Mg6Te5Se in C2/m by B1WC -> calculated E$_g$ (direct) 1.351 eV
TiGeSeTe3 in Cmc21 by rev-vdW-DF2 -> calculated E$_g$ (direct) 0.304 eV
Sn$_2$HfS$_6$, two-dimensional structure, +1.2% biaxial strain in its plane by DFT-r2SCAN -> calculated E$_g$ (direct) 1.788 eV
NbScCa$_2$O$_6$ in Fm$\bar{3}$m, #225 by DFT (LDA) -> calculated E$_g$ (direct) 2.730 eV
pyrite-type SiN$_2$, +2.4% biaxial strain in the (001) plane, other dimensions held by DFT-HSE06 -> calculated E$_g$ (direct) 7.139 eV, strain-induced change in total energy 22.38 meV atom⁻¹, mean in-plane stress (negative in compression) 19.94 GPa
ZnLiNaO$_2$ in P3m1, #156 by TASK -> calculated E$_g$ (direct) 3.412 eV
C$_2$Cl$_4$N$_3$P in Cmcm, #63, +0.5% biaxial strain in the (001) plane by r2SCAN+D3(BJ) -> calculated E$_g$ (direct) 4.003 eV
In$_2$LiSe$_3$I in Cm, #8 by DFT-HSE06 -> calculated E$_g$ (direct) 2.287 eV
ε-bismuth(III) oxide by vdW-DF-cx -> calculated E$_g$ (direct) 2.286 eV; vs measured: Bi2O3 (β, tetragonal, P-421c): band gap = 2.58 eV
BiH$_3$ in Ama2, #40 by PBEsol+D3(BJ) -> calculated E$_g$ (direct) 2.381 eV
ordered GaP$_{0.2}$As$_{0.6}$Sb$_{0.2}$ in Imm2, #44 by HSE12s+SOC -> calculated E$_g$ (direct) 0.994 eV, harmonic mean of the directional hole effective masses 0.141 m_e
C$_4$H$_7$I$_2$NO$_2$ in Cc, #9 by DD-r2SCANH+SOC -> calculated E$_g$ (direct) 4.729 eV
Rb4K8SbAsBi2 in Imm2, at 1 GPa by DFT-HSE06 -> calculated E$_g$ (direct) 0.612 eV
ordered In$_{0.25}$Ga$_{0.375}$Al$_{0.375}$As in P3m1, #156, P3m1 order with 30% unlike pairs by DFT-r2SCAN -> calculated E$_g$ (direct) 0.544 eV
Bi$_3$AsTe$_6$ in R3m, #160 by PBEsol0 -> calculated E$_g$ (direct) 1.064 eV
C6H5ClN2 in P-1 by HSE06+D3(BJ) -> calculated E$_g$ (direct) 3.555 eV
skippenite (Bi2Se2Te) in R-3m, +3.6% uniaxial strain along [0001] by HSEsol -> calculated E$_g$ (direct) 1.486 eV, median optical transition energy 2.921 eV; vs measured: unstrained Bi2Se2Te (alloy, R-3m): band gap = 0.25 eV (ARPES at 10-80 K)
ordered Rb$_{0.5}$K$_{0.5}$ClF$_6$ in R$\bar{3}$, #148 by M06-2X -> calculated E$_g$ (direct) 7.523 eV
Al$_4$NP$_2$As in P3m1, #156, at 7.5 GPa by DFT-HSE06 -> calculated E$_g$ (direct) 0.822 eV
Bi$_3$SbS$_3$ in P2$_1$/m, #11, +2% biaxial strain in the (100) plane, other dimensions held by revM06 -> calculated E$_g$ (direct) 2.333 eV
Zn2PAs3 in Cmc21 by DFT-HSE06 -> calculated E$_g$ (direct) 1.218 eV
α-tin monosulfide, -1.6% biaxial strain in the (001) plane by LC-ωPBE -> calculated E$_g$ (direct) 5.891 eV; vs measured: unstrained SnS (orthorhombic, Pnma): smallest direct gap = 1.3 eV (approximate)
Cu2HgSiS4 in I-42m by DFT-HSE06 -> calculated E$_g$ (direct) 1.669 eV, harmonic mean of the directional hole effective masses 0.544 m_e
ZnAg$_2$SiSSe$_3$ in Cm, #8, -1.2% biaxial strain in the (001) plane by GW (G0W0@r2SCAN) -> calculated E$_g$ (direct) 2.005 eV
C$_{24}$H$_{20}$Si in P$\bar{4}$2$_1$c, #114, -1% biaxial strain in the (110) plane by r2SCAN50 (remark: doubtful: the cell may not be fully relaxed) -> calculated E$_g$ (direct) 7.656 eV
LuSiO in R$\bar{3}$m, #166 by r2SCANh -> calculated E$_g$ (direct) 1.706 eV
ordered In$_{1.5}$Al$_{0.5}$O$_3$ in Cmc2$_1$, #36 by DFT-HSE06 -> calculated E$_g$ (direct) 2.392 eV
silica in Ama2, #40, at 4 GPa by r2SCAN0 -> calculated E$_g$ (direct) 9.028 eV; vs measured: SiO2 (P42/mnm) at ambient pressure: optical gap = 8.75 eV (single crystal, 290 K, optical absorption threshold)
C$_{15}$H$_{10}$O$_2$ in P$\bar{1}$, #2 by DFT (LDA) -> calculated E$_g$ (direct) 1.703 eV
lithium hexafluoroniobate in R$\bar{3}$, #148 by DFT (LDA) -> calculated E$_g$ (direct) 5.429 eV
C2H3P in Cmc21 by vdW-DF3-opt1 -> calculated E$_g$ (direct) 2.973 eV
BaSBr in C2/m, #12 by DFT (LDA) -> calculated E$_g$ (direct) 2.123 eV